First-principles data

PBEsol+SOC gives Sr2NiO4 (Fd-3m) a magnetic moment of 0.57 μB/atom.
HSEsol predicts that ordered Sr0.25Ca0.75Po (Pm-3m) has a calculated band gap of 2.10 eV.
PBEsol predicts that RbYO2 (R-3m) has a volume of 16.7 Å³/atom.
PBEsol gives Ir3Co4Ru (Cm) a density of 15.71 g/cm³, a mean distance to the nearest neighbour of 2.529 Å, a lattice constant a of 16.86 Å, a lattice constant b of 2.613 Å, a lattice constant c of 4.392 Å and a β of the conventional cell of 93.60 °.
r2SCAN predicts that Fe2Ni9As (P4/mmm) (pressurized to 7.5 GPa) has a volume of 10.6 Å³/atom.
r2SCAN gives ordered Sb2S0.5Se2.5 (C2/m) a mean distance from the Sb site to its 6 nearest neighbours of 2.907 Å.
HSE06 gives Au2Sn (Fm-3m) a density of states within about 0.2 eV of the Fermi level of 0.317 states/eV per atom and a mean Fermi velocity of 13.85 10⁵ m/s.
LDA predicts that MnFe2Pt2Pd5 (P4mm) (ε_biax = -2.4% in the (001) plane, all other strains zero) has a magnetic moment of 1.12 μB/atom.
N12 gives CoSnCl6 (R-3) a volume of 22.8 Å³/atom.
HSE06+D3 predicts that ordered Zr0.75Ti0.25S2 (R-3m) (pressurized to 2 GPa) has a calculated band gap of 1.05 eV.
HSE06+D3 gives GeS2 (P42/nmc) (uniaxial strain ∥ [001]: +3%) a volume of 23.7 Å³/atom. As measured, unstrained GeS2 (I-42d) has a volume of 22.88 Å³/atom (diffraction).
r2SCAN predicts that CsCl-type RuGa (remark: without LO-TO splitting) has a highest zone-center phonon of 219 cm-1.